First-principles data

rhombohedral In3B2AsSb4 in No. 160 was studied in DFT-HSE06 (remark: doubtful), where its computed band gap equals 0.25 eV.

Within HSE12s, monoclinic FrRbSe4 (francium rubidium selenide) in No. 12 (remark: doubtful: it relaxed to a cell whose proportions differ from the given one's by over 8%) is found to have a computed band gap of 0.00 eV.

Within PBEsol+DMFT, tetragonal Sr-Ca-La-Ni compound SrCa2LaNi in No. 123 (-0.75% biaxial strain parallel to (100)) is found to have a computed band gap of 0.00 eV.

Within PET-OMAD-S (machine-learned potential), NbVW2 in F-43m is found to have a frequency of the lowest Γ-point optical mode (negative values denote imaginary frequencies) of 169.5 cm^-1.

Within HISS, tetragonal LiAgGa2S4 (lithium silver gallium sulfide) in No. 121 (+1.2% biaxial strain parallel to (001)) (remark: without LO-TO splitting) is found to have an ω_max(Γ) of 391 cm^-1.

rhombohedral V-Mo compound V3Mo2 in No. 166 was studied in PBEsol+DMFT, where its largest persistent d-electron local moment in the paramagnet equals 0.174 μB, its largest unscreened (instantaneous) d-shell local moment equals 1.862 μB and its quasiparticle mass enhancement equals 1.206.

cubic Mg-La compound Mg3La in No. 221 was studied in DFT (LDA), where its electronic DOS in a window of about ±0.2 eV centered on the Fermi energy equals 1.220 states/eV per atom and its mean Fermi velocity ⟨vF⟩ equals 3.021 10⁵ m/s.

trigonal CaLaAu2As2 (calcium lanthanum gold arsenide) in No. 164 was studied in DFT-PBEsol, where its formation energy equals -0.94 eV/atom.

β-cristobalite silicon dioxide in No. 122 was studied in DFT-HSE06, where its computed band gap equals 7.59 eV. In experiments on SiO2 (quartz, P3121), the band gap is 9.0 eV (approximate).

Within HISS+SOC, Hf2SnTe3H6 in Cm is found to have an average volume per atom of 14.7 A^3/atom.

Within DFT-HSE06, trigonal WNbC2 (tungsten niobium carbide) in No. 157 is found to have a formation energy of -0.06 eV/atom.

Within PET-OMat-S (machine-learned potential), monoclinic NbVC (niobium vanadium carbide) in No. 11 (remark: doubtful: the cell is unstable against strain in DFT) is found to have a Hill shear modulus of 73.97 GPa, a Hill Young's modulus EH of 197.7 GPa, a ν_VRH of 0.337, a vL (polycrystal) of 6.649 km s⁻¹, an isotropic aggregate VS of 3.300 km s⁻¹ and a Debye characteristic temperature from elastic data of 472.6 K.

Within DFT-r2SCAN, zinc-blende ZnS is found to have an average volume per atom of 19.6 A^3/atom. In the lab, it shows a volume of 19.09 Å³/atom (diffraction).

tetragonal Ta-V-W-Mo compound Ta2V2WMo in No. 99 was studied in DFT-PBEsol, where its K0 equals 229 GPa.

wurtzite gallium(III) arsenide (-3% biaxial strain parallel to (11-20)) was studied in r²SCAN+D3(BJ)-ATM, where its elastic strain energy equals 21.48 meV atom⁻¹ and its average in-plane stress (tensile positive) equals -5.181 GPa.

orthorhombic Zn7S3Te4 in No. 44 was studied in DFT-r2SCAN, where its lattice parameter a equals 4.111 Å, its cell length b equals 28.98 Å, its unit-cell parameter c equals 5.742 Å, its density equals 5.167 g/cm^3 and its average nearest-neighbor distance ⟨dNN⟩ equals 2.456 Å.

tungstenite (tungsten disulphide) in No. 194 (uniaxially strained by +2.25% along [11-20], zero transverse strain) was studied in r²SCAN+D3(BJ), where its computed Eg^dir equals 1.744 eV. Measurements on unstrained WS2 (P63/mmc) find a smallest direct gap of 2.0 eV (300 K, A exciton transition energy, exciton binding not added).

Within PBEsol on HSE06 bands + spin-orbit coupling, tetragonal SiS2 in I-42d is found to have an electron mobility averaged over all directions at 300 K of 131.2 cm²/Vs, a μe,ab (300 K) of 119.1 cm²/Vs, a μe along c at 300 K of 155.2 cm²/Vs, an electron mobility μe in the loading direction at T = 300 K of 155.2 cm²/Vs, a μn (⊥ stress, avg., 300 K) of 119.1 cm²/Vs and a directionally averaged hole mobility at 300 K of 23.11 cm²/Vs.

Zr2RuIn in P4/mmm (at 8 GPa) was studied in DFT-HSE06, where its average volume per atom equals 18.7 A^3/atom.

Within DFT-HSE06, cubic cesium auride (CsAu) in No. 225 is found to have a computed band gap of 2.66 eV. Experiment gives CsAu (Pm-3m) an optical gap of 2.5 eV (strong excitonic absorption threshold, weaker absorption at lower energies, optical absorption).

Within DFT-PBEsol, In2PtAg in P4/mmm is found to have a formation energy of -0.19 eV/atom.

cubic Ta-W-Ti compound Ta2WTi in No. 216 was studied in EAM (force field), where its frequency of the lowest Γ-point optical mode (negative values denote imaginary frequencies) equals 139.4 cm^-1.

CaNiCu in Imma was studied in DFT-HSE06 (remark: doubtful: it includes the strain energy of another functional's geometry), where its formation energy equals -0.08 eV/atom.

orthorhombic Sc-Ti-Fe-Re compound ScTiFe2Re2 in No. 44 was studied in DFT-HSE06 (remark: doubtful), where its magnetic moment per atom equals 0.83 μ_B/atom.

Within r²SCAN+D3(BJ), monoclinic BiSb3SeTe5 in No. 8 (remark: doubtful: the gap is so narrow that the bands may be inverted) is found to have an electron effective mass m* of 0.11 m_e.

Within DFT-PBEsol, K3Ta2PO9 in P-3m1 is found to have an elastic tensor component C33 of 393.4 GPa, an elastic tensor component C44 of 149.1 GPa, a ν_VRH of 0.223, a vL (polycrystal) of 7.863 km s⁻¹, an isotropic aggregate VS of 4.694 km s⁻¹ and a Debye characteristic temperature from elastic data of 692.6 K.

Within DFT-HSE06, InGa5Sb6 in P-4m2 is found to have a computed band gap of 0.60 eV.

Within MACE-MPA-0 (machine-learned potential), orthorhombic RbInSe (rubidium indium selenide) in No. 63 (-1% uniaxial deformation along [010]) is found to have an elastic strain energy of 0.329 meV atom⁻¹ and a σ (uniaxial, tension positive) of -0.296 GPa.

Within PET-OMat-S (machine-learned potential), C54 titanium disilicide in No. 70 (-1.6% biaxial strain parallel to (100)) is found to have an average volume per atom of 13.8 A^3/atom. When unstrained TiSi2 (Fddd) is measured, the volume is 14.14 Å³/atom (diffraction).

Within DFT (LDA), trigonal Co2Ge2Si in No. 164 is found to have an electronic DOS in a window of about ±0.2 eV centered on the Fermi energy of 0.473 states/eV per atom.

Within DFT-HSE06, NaHSe in P21/m is found to have a computed band gap of 3.51 eV.

YAl2 in P63/mmc was studied in DFT-r2SCAN (remark: doubtful: the average over energy may be far from the value at the Fermi level itself, and can even change the other way), where its electronic DOS in a window of about ±0.4 eV centered on the Fermi energy equals 0.528 states/eV per atom.